DFT results

formula  symmetry  functional  remark  result  observed
CaLa3Sb2  I4mm  PBEsol with the coupling to phonons  -  γ 20.13 mJ/(mol K²)  -
NaZn4SbTe3  P6_3mc  r2SCAN meta-GGA  -  cell volume per atom 27 Å³ per atom  -
BeV2O6  I-42d  r2SCAN+rVV10  -  calculated band gap 2.8 eV  -
NaCuThTeS2  Cmcm  r2SCAN, of the electrons alone, at long wavelengths  -  birefringence Δn 0.575  -
Li2SnO2  P2_1/m  HSE06 hybrid DFT  -  calculated smallest direct band-gap energy Eg,dir 2.79 eV  -
Li2AuAlP2  Ibam  r2SCAN+rVV10  -  cell volume per atom 17 Å³ per atom  -
RbMg2Sb2  I4/mmm  r2SCAN meta-GGA  -  crystallographic density Dx 4.01 g/cm^3; decomposition energy (negative if stable) 63 meV/atom; atomization energy per atom 2.42 eV per atom; density of states at the Fermi level 0.47 per eV per atom  -
CaZn(SCN)4  C2  r2SCAN meta-GGA  -  crystallographic density Dx 2.00 g/cm^3; decomposition energy (negative if stable) 293 meV/atom; atomization energy per atom 4.85 eV per atom  -
ReCuAl2  Fm-3m  r2SCAN meta-GGA  -  magnetization M 0.0 μ_B/atom  -
Hf4N5  I4/m  r2SCAN meta-GGA  -  photon-energy span of the optically clear window above the lowest-lying plasmon mode 0.76 eV; width of the spectral range with hyperbolic behavior 0.00 eV; chroma 18; CIE L* 51; a* -2; b* -18  -
Zr5Al3  P6_3/mcm  r2SCAN meta-GGA  -  integrated solar absorptance A_sol of an optically flat surface 42 %; −ε′/ε″ (633 nm) 0.04; reflectance R at λ = 633 nm 58 %; T_vis (daylight, 10 nm thick film) 22 %; reflectance contrast between polarisations at 633 nm 7 points; median-to-maximum ratio of the plasma frequencies along the three principal axes 0.57  -
Bi2S3 (bismuth sulphide)  Pnma  r2SCAN+rVV10  without LO-TO splitting  ω_max(Γ) 313 cm-1  -
HgCd2  Cmmm  r2SCAN meta-GGA  -  formation energy 0.0 eV per atom  -
K2LiAsF6  Fm-3m  r2SCAN meta-GGA  -  crystallographic density Dx 3.33 g/cm^3; decomposition energy (negative if stable) 76 meV/atom; atomization energy per atom 3.86 eV per atom  -
La4O5Cl2  R-3m  r2SCAN+D4  -  formation energy -3.6 eV per atom  -
YBCO (Ba2YCu3O7)  -  DFT (PBEsol)  -  minimum plasma frequency over all directions 0.86 eV; maximum plasma frequency over all directions 4.37 eV; root-mean-square Fermi speed ⟨v_F²⟩^(1/2) 4.23 10⁵ m/s; ρ0λ 23.1 10⁻¹⁶ Ω m²; resistivity times electron mean free path along the axis where the product is smallest 13.0 10⁻¹⁶ Ω m²; ρ0λ along the worst transport axis 179.5 10⁻¹⁶ Ω m²  -
ThWB4  Cmmm  r2SCAN meta-GGA  -  highest Γ-point phonon frequency without LO–TO splitting 863 cm-1; lowest optic-mode frequency ω_opt,min 125 cm-1; RMS phonon frequency 490 cm-1  -
Cu2SbS4  P-3m1  linear response in PBEsol  -  electron-phonon coupling constant 0.51  -
AlSBr  Pnma  r2SCAN+rVV10  -  formation energy -1.3 eV per atom  -
LiAsF6 (lithium hexafluoroarsenate(V))  Fm-3m  r2SCAN meta-GGA  without LO-TO splitting  ω_max(Γ) 704 cm-1  LiAsF6 (R-3): highest zone-centre phonon 712 cm⁻¹ (powder, infrared absorption)
LiLuZnN2  P3m1  r2SCAN meta-GGA  -  formation energy -1.0 eV per atom  -
ThAl2C2  P6_3/mmc  vdW-DF3-opt2  -  formation energy -0.3 eV per atom  -
BiCl3 (bismuth(III) chloride)  R-3c  r2SCAN meta-GGA  -  cell volume per atom 30 Å³ per atom  BiCl3 (Pna21): volume 27.58 Å³/atom (diffraction)
monoclinic LiVO3  C2/c  r2SCAN meta-GGA  -  formation energy -2.5 eV per atom  -